First-principles data

1. BaPt$_{2}$B (No. 46): r2SCAN calculated electronic band gap 0.0 eV
2. CaSiN$_{2}$ (No. 64): HSE06 calculated electronic band gap 3.4 eV [observed: CaSiN2 (orthorhombic, Pbca): optical gap 4.16 eV (powder, diffuse reflection spectrum)]
3. KCrP$_{2}$Se$_{4}$S$_{3}$ (No. 5): HSE06 calculated electronic band gap 2.6 eV
4. SiO$_{2}$ (No. 12): HSE06 calculated electronic band gap 7.5 eV [observed: SiO2 (phase not stated): band gap 9.0 eV (300 K)]
5. Li$_{2}$TlPdBr$_{6}$ (No. 2): HSE06 calculated electronic band gap 1.1 eV
6. Cr5Te4Se4 (C2/m): HSE06 calculated electronic band gap 0.0 eV
7. Sc(ClO4)2(OH)·H2O (P21/c): HSE06 calculated electronic band gap 6.6 eV
8. SO$_{3}$ (No. 40): HSE06 calculated electronic band gap 6.6 eV
9. Li$_{4}$PmTm$_{3}$Te$_{8}$ (No. 166): HSE06 (remark: 4f levels left out) calculated electronic band gap 1.6 eV
10. RaGdCuS$_{3}$ (No. 63): HSE06 calculated electronic band gap 2.2 eV
11. TbScS3 (Pnma): HSE06 (remark: 4f levels left out) calculated electronic band gap 2.8 eV
12. Li$_{2}$YScTe$_{4}$ (No. 10): HSE06 calculated electronic band gap 1.4 eV
13. V$_{6}$Cr$_{5}$Fe (No. 71): r2SCAN calculated electronic band gap 0.0 eV
14. Cu$_{6}$SnWSe$_{8}$ (No. 216): HSE06 calculated electronic band gap 1.1 eV
15. Al$_{5}$C$_{3}$N (No. 186): HSE06 calculated electronic band gap 1.6 eV [observed: Al5C3N (alloy, P63/mmc): band gap 2.2 eV]
16. YbF2 (P42/mnm): r2SCAN calculated electronic band gap 0.0 eV
17. ordered Cs$_{1.5}$K$_{0.5}$Po (No. 115): HSE06 calculated electronic band gap 2.1 eV
18. C$_{19}$H$_{14}$F$_{2}$O$_{5}$ (No. 2): HSE06 calculated electronic band gap 3.6 eV
19. La$_{2}$YAlN (No. 123): r²SCAN+rVV10 calculated electronic band gap 0.0 eV
20. K2RuBr2Cl4 (Fmmm): HSE06 calculated electronic band gap 1.7 eV
21. Na$_{2}$AmO$_{2}$(BO$_{3}$) (No. 63): HSE06 calculated electronic band gap 2.5 eV
22. Tl$_{3}$SmHo$_{2}$S$_{6}$ (No. 12): HSE06 (remark: 4f levels left out) calculated electronic band gap 2.1 eV
23. VSbS$_{2}$ (No. 15): HSE06 calculated electronic band gap 0.0 eV
24. Pd$_{3}$Au$_{3}$Al$_{2}$ (No. 189): r2SCAN calculated electronic band gap 0.0 eV
25. C17H11BCl2F2N2O2 (P-1): HSE06 calculated electronic band gap 2.2 eV
26. TmSm2Cs3Se6 (C2/m, monoclinic): r²SCAN+rVV10 (remark: 4f levels left out) calculated electronic band gap 2.1 eV
27. CaZnSi$_{2}$O$_{6}$ (No. 15): HSE06 calculated electronic band gap 6.0 eV
28. Li$_{4}$Y$_{3}$AsS$_{8}$ (No. 166): r2SCAN calculated electronic band gap 2.2 eV
29. Sr5Cu4 (P63/mcm): r2SCAN calculated electronic band gap 0.0 eV
30. Ra$_{2}$BiAt (No. 166): HSE06 calculated electronic band gap 1.2 eV
31. HgGeSe (No. 31): HSE06 calculated electronic band gap 0.5 eV
32. USr2K3S6 (C2/m, monoclinic): HSE06 calculated electronic band gap 2.8 eV